Computed values

orthorhombic AuAg₃ in Cmmm, orthorhombic / DFT (PBE) (remark: without LO-TO splitting) / highest Γ-point phonon frequency: 156 1/cm
monoclinic Zn₄AlVO₈ in P2/m, monoclinic / MACE-MPA-0 (machine-learned potential) (remark: without LO-TO splitting) / highest Γ-point phonon frequency: 697 1/cm
tetragonal B₂NAs in P4̄m2, tetragonal, +1% biaxial strain in the (110) plane / GFN1-xTB (tight binding) (remark: without LO-TO splitting) / highest Γ-point phonon frequency: 840 1/cm
NaCl-type cadmium telluride / DFT (LDA) (remark: without LO-TO splitting) / highest Γ-point phonon frequency: 91 1/cm [expt.: CdTe (F-43m): highest zone-centre phonon 141 cm⁻¹ (Raman scattering)]
tetragonal CrOsO₆ in P4/mbm, tetragonal / PET-OMat-S (machine-learned potential) (remark: without LO-TO splitting) / highest Γ-point phonon frequency: 895 1/cm
spinel cadmium thioaluminate in Fd3̄m, cubic / DFT (PBE) (remark: without LO-TO splitting) / highest Γ-point phonon frequency: 414 1/cm [expt.: CdAl2S4 (I-4): highest zone-centre phonon 447 cm⁻¹ (at room temperature, by Raman scattering, on a single crystal)]
hexagonal HfTiN₂ in P6̄m2, hexagonal / DFT (PBEsol) (remark: without LO-TO splitting) / highest Γ-point phonon frequency: 692 1/cm
PbAg4Sb2 in R-3m / PET-MAD-S 1.6 (machine-learned potential) (remark: without LO-TO splitting) / highest Γ-point phonon frequency: 133 1/cm